MACE-MPA-0+D3(BJ) (machine-learned potential) predicts that K3Ca2SbO6 in Fddd, no. 70 (remark: without LO-TO splitting) has a highest Γ-point phonon frequency of 581 1/cm. PET-OMat-S (machine-learned potential) gives IrPt7Ge2Si6 in Pm, no. 6 (remark: without LO-TO splitting) a highest Γ-point phonon frequency of 396 1/cm. rigid-ion Morse (force field) predicts that Ba2SnZrO6 in P4/mmm, no. 123 (remark: without LO-TO splitting) has a highest Γ-point phonon frequency of 839 1/cm. PET-MAD-S 1.6 (machine-learned potential) predicts that WIrO6 in P4/mmm (remark: without LO-TO splitting) has a highest Γ-point phonon frequency of 980 1/cm. r2SCAN gives HgSO4 in F-43m (remark: without LO-TO splitting) a highest Γ-point phonon frequency of 1125 1/cm. PBE+D3(BJ) gives InSbSe2Te in R3m, no. 160 ((0001) plane strained biaxially by +2%) (remark: without LO-TO splitting) a highest Γ-point phonon frequency of 176 1/cm. PBEsol gives nickeline (NiAs) (remark: without LO-TO splitting) a highest Γ-point phonon frequency of 295 1/cm. r2SCAN predicts that β-LiAl in Fd-3m, no. 227 (remark: without LO-TO splitting) has a highest Γ-point phonon frequency of 364 1/cm. LDA gives PbTiO3 in P4mm, no. 99 ((100) plane strained biaxially by +3.6%) (remark: without LO-TO splitting) a highest Γ-point phonon frequency of 666 1/cm. In the lab, unstrained PbTiO3 (tetragonal, P4mm) shows a highest zone-centre phonon of 794 cm⁻¹ (single crystal, A1(LO3) mode, Raman). MACE-MPA-0 (machine-learned potential) gives CsCl-type OsSi (remark: without LO-TO splitting) a highest Γ-point phonon frequency of 199 1/cm. r2SCAN predicts that cubic ZnSe (remark: without LO-TO splitting) has a highest Γ-point phonon frequency of 205 1/cm. Measurements on it find a highest zone-centre phonon of 205 cm⁻¹ (zinc blende, powder, 300 K, Raman scattering). PBEsol gives SnSi3 in P-4m2, no. 115 (remark: without LO-TO splitting) a highest Γ-point phonon frequency of 454 1/cm. PET-MAD-S 1.6 (machine-learned potential) predicts that MgHg2Zn5Te8 in P3m1, no. 156 (remark: without LO-TO splitting) has a highest Γ-point phonon frequency of 288 1/cm. PET-OMat-S (machine-learned potential) gives Pb3Si3N8 in C2, no. 5 (remark: without LO-TO splitting) a highest Γ-point phonon frequency of 889 1/cm. MACE-MPA-0 (machine-learned potential) predicts that K2SbNbO6 in Pmm2, no. 25 (remark: without LO-TO splitting) has a highest Γ-point phonon frequency of 748 1/cm. PET-OMat-S (machine-learned potential) gives Fe3Pd2 in I4/mmm, no. 139 (remark: without LO-TO splitting) a highest Γ-point phonon frequency of 271 1/cm. PET-MAD-S 1.6 (machine-learned potential) predicts that La2O3 in P-3m1, no. 164 ((10-10) plane strained biaxially by +1.2%) (remark: without LO-TO splitting) has a highest Γ-point phonon frequency of 438 1/cm. Experiment gives unstrained La2O3 (P-3m1) a highest zone-centre phonon of 408 cm⁻¹ (single crystal, Raman spectroscopy). PBE predicts that zinc-blende GeC in F-43m (+1.2% uniaxial strain along [111]) (remark: without LO-TO splitting) has a highest Γ-point phonon frequency of 644 1/cm. PBEsol predicts that hexagonal Li3P ((11-20) plane strained biaxially by +1%) (remark: without LO-TO splitting) has a highest Γ-point phonon frequency of 475 1/cm. PET-OMat-S (machine-learned potential) predicts that Mg2RuRhNi4C2 in I4/mmm, no. 139 (remark: without LO-TO splitting) has a highest Γ-point phonon frequency of 779 1/cm. PET-MAD-S 1.6 (machine-learned potential) gives Cd2Zn2Se3Te in Pmm2, no. 25 (remark: without LO-TO splitting) a highest Γ-point phonon frequency of 206 1/cm. GFN1-xTB (tight binding) predicts that Ti4AlN3 in P63/mmc (-1% biaxial strain in the (0001) plane) (remark: without LO-TO splitting) has a highest Γ-point phonon frequency of 485 1/cm. Experiment gives unstrained Ti4AlN3 (P63/mmc) a highest zone-centre phonon of 592 cm⁻¹ (300 K, Raman scattering). PET-OMat-S+D3(BJ) (machine-learned potential) predicts that sphalerite-type CdTe (remark: without LO-TO splitting) has a highest Γ-point phonon frequency of 139 1/cm. Measurements on it find a highest zone-centre phonon of 141 cm⁻¹ (Raman scattering). SevenNet-0 (machine-learned potential) gives NbNH in Pmn21, no. 31 (remark: without LO-TO splitting) a highest Γ-point phonon frequency of 1473 1/cm.